| Crystal | Symmetry | System | Functional | Remark | Result | experiment |
|---|---|---|---|---|---|---|
| AlBN2 | R3m | - | DFT (PBEsol) | doubtful | c-axis phonon thermal conductivity κ$_{ph}$ at room temperature 39.48 W/mK | - |
| GaAlAs$_2$ | P3m1, #156 | external pressure of 8 GPa | DFT (PBEsol) | doubtful | c-axis phonon thermal conductivity κ$_{ph}$ at room temperature 23.20 W/mK | Al0.5Ga0.5As (alloy, F-43m) at ambient pressure: thermal conductivity 11 W/(m K) (alloy) |
| AlGaP$_2$ | P-4m2, #115 | - | DFT (PBEsol) | doubtful | c-axis phonon thermal conductivity κ$_{ph}$ at room temperature 37.89 W/mK | - |
| NaInO$_2$ | R-3m, #166 | -0.5% uniaxial strain parallel to [0001] | DFT (PBEsol) | doubtful | c-axis phonon thermal conductivity κ$_{ph}$ at room temperature 4.919 W/mK | - |
| delafossite CuAlO$_2$ | R-3m, #166 | (0001) in-plane biaxial strain of -2% | DFT (PBEsol) | doubtful | c-axis phonon thermal conductivity κ$_{ph}$ at room temperature 84.47 W/mK | unstrained CuAlO2 (delafossite, R-3m): thermal conductivity 3.5 W/(m K) (298 K) |
| InGaAl₂N₄ | I4̄ | - | DFT (PBEsol) | doubtful | c-axis phonon thermal conductivity κ$_{ph}$ at room temperature 55.38 W/mK | - |
| zinc-blende CdTe | F-43m | +3% biaxial strain in the (001) plane | DFT (PBEsol) | doubtful | c-axis phonon thermal conductivity κ$_{ph}$ at room temperature 5.689 W/mK | unstrained CdTe (F-43m): thermal conductivity 5.28 W/(m K) (295 K, photopyroelectric diffusivity and effusivity) |
| ZnO | - | external pressure of 8 GPa | DFT (PBEsol) | doubtful | c-axis phonon thermal conductivity κ$_{ph}$ at room temperature 47.98 W/mK; average lattice thermal conductivity of the isotopically pure crystal at room temperature 45.84 W/mK | ZnO (P63mc) at ambient pressure: thermal conductivity 54 W/(m K) (single crystal, along c, 300 K) |
| Ge2Si | I41/amd | +2% biaxial strain in the (001) plane | DFT (PBEsol) | doubtful | c-axis phonon thermal conductivity κ$_{ph}$ at room temperature 33.83 W/mK | - |